First-principles data

In the lab, BaCu2GeS4 (P31) shows a volume of 21.65 Å³/atom (diffraction).
Q: What does HSEsol give for BaCu2GeS4 (space group P3121)?
A: The mean atomic volume is 21.1 Å3/atom.

Task: estimate the r2SCAN+rVV10 result for CuGeAsSe (space group R3m).
Answer: mean atomic volume 21.5 Å3/atom

Q: What does HSE06 hybrid DFT give for ZnBe3Te4 (space group P-43m)?
A: The mean atomic volume is 23.9 Å3/atom.

Task: estimate the r2SCAN meta-GGA result for Ca2Cu3 (space group Cmcm).
Answer: mean atomic volume 21.1 Å3/atom

When Zn3Mo2O9 (P21/m) is measured, the volume is 14.68 Å³/atom (diffraction).
Q: What does r2SCAN+rVV10 give for Zn3Mo2O9 (space group P21/m)?
A: The mean atomic volume is 14.3 Å3/atom.

Q: What does r2SCAN meta-GGA give for Nb4VSe8 (space group P63/mmc)?
A: The mean atomic volume is 20.8 Å3/atom.

Q: What does r2SCAN meta-GGA give for In3Ga6Se8 (space group Pm) (no spin)?
A: The mean atomic volume is 29.4 Å3/atom.

Measurements on BaAg2Sn2 (I4/mmm) find a volume of 26.26 Å³/atom (diffraction).
Task: estimate the r2SCAN meta-GGA result for BaAg2Sn2 (space group I4/mmm).
Answer: mean atomic volume 27.1 Å3/atom

Q: What does r2SCAN+U give for LaFeTeO6 (space group P-31c)?
A: The mean atomic volume is 13.6 Å3/atom.

Task: estimate the r2SCAN meta-GGA result for Mn5Ga2Ge (space group I4/mmm).
Answer: mean atomic volume 14.0 Å3/atom

Q: What does HSE06 hybrid DFT give for Na4(O2)3 (space group Cc)?
A: The mean atomic volume is 12.8 Å3/atom.

Task: estimate the r2SCAN meta-GGA result for Rh2Be2Zn (space group P4/mbm).
Answer: mean atomic volume 11.1 Å3/atom

Task: estimate the r2SCAN meta-GGA result for Zr4Co3Ni (space group Im-3m).
Answer: mean atomic volume 16.5 Å3/atom

Q: What does r2SCAN+rVV10 give for CsNa6Au2 (space group P4/mmm)?
A: The mean atomic volume is 32.7 Å3/atom.

Task: estimate the r2SCAN+rVV10 result for LiBC (lithium borocarbide) (space group P63/mmc).
Answer: mean atomic volume 7.5 Å3/atom

Task: estimate the r2SCAN meta-GGA result for Y7IrPd40Sn8 (space group I4/mmm).
Answer: mean atomic volume 17.8 Å3/atom

Q: What does r2SCAN meta-GGA give for Ag2InGaO4 (space group P-3m1)?
A: The mean atomic volume is 13.3 Å3/atom.

In experiments on Co2NbGa (Fm-3m), the volume is 13.17 Å³/atom (diffraction).
Q: What does r2SCAN+rVV10 give for Co2NbGa (space group Fm-3m)?
A: The mean atomic volume is 12.9 Å3/atom.

Task: estimate the r2SCAN+rVV10 result for Gd4As3 (space group I-43d).
Answer: mean atomic volume 24.2 Å3/atom

Experiment gives ZrO2 (P21/c) a volume of 11.70 Å³/atom (diffraction).
Q: What does r2SCAN meta-GGA give for monoclinic zirconium dioxide (space group P21/c)?
A: The mean atomic volume is 11.8 Å3/atom.

Experiment gives KMgF3 (Pm-3m) a volume of 12.67 Å³/atom (diffraction).
Q: What does r2SCAN+rVV10 give for perovskite KMgF3 (space group Pm-3m)?
A: The mean atomic volume is 12.4 Å3/atom.

Q: What does HSE06+D3 give for AgGaSeS (space group Cc)?
A: The mean atomic volume is 22.3 Å3/atom.

Task: estimate the r2SCAN meta-GGA result for NiAuIn (space group Imma).
Answer: mean atomic volume 18.3 Å3/atom

Q: What does r2SCAN+rVV10 give for sulvanite-type copper vanadium telluride?
A: The mean atomic volume is 25.0 Å3/atom.

Q: What does r2SCAN+rVV10 give for Ba3CdO (space group I4/mcm)?
A: The mean atomic volume is 32.7 Å3/atom.

In experiments on LuBi2O4I (P4/mmm), the volume is 17.89 Å³/atom (diffraction).
Q: What does r2SCAN meta-GGA give for LuBi2O4I (space group P4/mmm)?
A: The mean atomic volume is 18.2 Å3/atom.

Q: What does optB86b-vdW give for AlSbO3 (space group R-3)?
A: The mean atomic volume is 14.1 Å3/atom.

Task: estimate the r2SCANh result for LiCu15Ga16Te16S16 (space group P1).
Answer: mean atomic volume 22.7 Å3/atom

Q: What does r2SCAN meta-GGA give for TbPd5Ga2 (space group I4/mmm)?
A: The mean atomic volume is 15.8 Å3/atom.

Experimentally, VPd3 (I4/mmm) has a volume of 14.34 Å³/atom (diffraction).
Q: What does r2SCAN meta-GGA give for D022 VPd3 (space group I4/mmm)?
A: The mean atomic volume is 14.6 Å3/atom.

Measurements on TaRhSi (Pnma) find a volume of 14.51 Å³/atom (diffraction).
Q: What does r2SCAN meta-GGA give for TaRhSi (space group Pnma)?
A: The mean atomic volume is 14.5 Å3/atom.

Q: What does r2SCAN+rVV10 give for KNaTiO3 (space group C2/c)?
A: The mean atomic volume is 14.0 Å3/atom.